Simulation summary

PBEsol run on K2Cd2SPo2 in C2/m (remark: doubtful) finished: ε_s = 14
PBEsol run on Co4Mn3Fe in Im-3m finished: DOS near E_F (about ±0.4 eV) = 0.796 states/eV per atom, near-E_F spin polarization = 57.64 %, isotropic shear modulus μ (Hill approximation) = 114.4 GPa, VRH-averaged elastic modulus E = 293.0 GPa, frequency of the highest optical mode at Γ in the computed cell = 321.4 cm⁻¹, largest local spin magnetic moment μ_spin = 2.845 μB
LDA run on SrAgO2 in P4/mmm, +1.6% uniaxial strain along [001] finished: volume per atom = 14 Å³ per atom
PET-OMat-S (machine-learned potential) run on Zr2NiSi2 in P4/mbm finished: wavenumber of the lowest-lying optical phonon at the Brillouin zone centre (negative if imaginary) = 92.88 cm⁻¹
MS2 run on Co3IrSb4TeSe3 in R3 finished: hole conductivity effective mass (directional harmonic mean) = 0.306 m0
r2SCAN run on α-tin(II) sulfide, -1.5% biaxial strain in the (001) plane finished: calculated VBM–CBM gap = 1.1 eV; vs experiment: unstrained SnS (Pnma): band gap 1.1 eV
AM05 run on SrPb2Se3 in P-3m1 finished: hole conductivity effective mass (directional harmonic mean) = 0.247 m0
r2SCAN+D3(BJ) run on Ra2AsI in R-3m finished: CBM effective mass = 0.45 m0
GFN1-xTB (tight binding) run on In7N2P4As in R3m finished: volume per atom = 24 Å³ per atom
PBEsol run on zinc tungsten oxide in P2/c, -2% uniaxial strain along [010] finished: wavenumber of the lowest-lying optical phonon at the Brillouin zone centre (negative if imaginary) = 89.62 cm⁻¹
B1WC run on 3R-WSe2 in R3m finished: calculated VBM–CBM gap = 1.7 eV; vs experiment: WSe2 (P63/mmc): band gap 1.2 eV (indirect)
r2SCAN+D3(BJ)-ATM run on Na2HfF6 in P-62m (remark: without LO-TO splitting) finished: highest optical phonon frequency at Γ = 523 cm⁻¹
vdW-DF-C09 run on antifluorite disodium sulfide finished: calculated VBM–CBM gap = 2.5 eV
r2SCAN run on rock-salt calcia, at 4 GPa finished: a = 4.744 Å, crystal density = 3.488 g cm⁻³, nearest-neighbor distance averaged over all atoms = 2.372 Å, shortest Ca–X distance (X in the first shell) = 2.372 Å, d_max from Ca to its first coordination shell = 2.372 Å, volume strain ε_V = -3.140 %; vs experiment: CaO (Fm-3m) at ambient pressure: a = 4.81 Å (powder, X-ray diffraction); CaO (lime, cubic, Fm-3m) at ambient pressure: density 3.4 g/cm³
SevenNet-0 (machine-learned potential) run on CdHgZn2Te4 in Cm finished: transverse elastic wave velocity in the polycrystal = 1.390 km s⁻¹, Debye temperature from elastic wave velocities = 145.5 K
HSE06 run on ordered AlP0.5As0.5 in P3m1, +1.5% uniaxial strain along [0001] finished: calculated direct band gap = 2.837 eV
r2SCAN run on InGa3P2Sb2 in R3m finished: volume per atom = 26 Å³ per atom
HSE06 run on AlBN2 in P-4m2, at 4 GPa finished: calculated VBM–CBM gap = 4.0 eV
r2SCAN run on Pt3Sn2S2 in R-3m finished: E_form = -0.4 eV per atom
LDA run on K2PBr5 in I4mm (remark: without LO-TO splitting) finished: highest optical phonon frequency at Γ = 383 cm⁻¹
MACE-MPA-0 (machine-learned potential) run on MgRh5 in P-62m, -1% biaxial strain in the (0001) plane finished: wavenumber of the lowest-lying optical phonon at the Brillouin zone centre (negative if imaginary) = 107.2 cm⁻¹
HSE06 run on ordered GaTe0.5S0.5 in R3m finished: volume per atom = 22 Å³ per atom
LDA run on NiAs-type aluminium arsenide, +1.2% biaxial strain in the (0001) plane finished: volume per atom = 18 Å³ per atom; vs experiment: unstrained AlAs (F-43m): volume 22.67 Å³/atom (diffraction)
PBEsol run on LaCoAl6 in P4/mmm finished: electrical resistivity at 300 K = 19 μΩ cm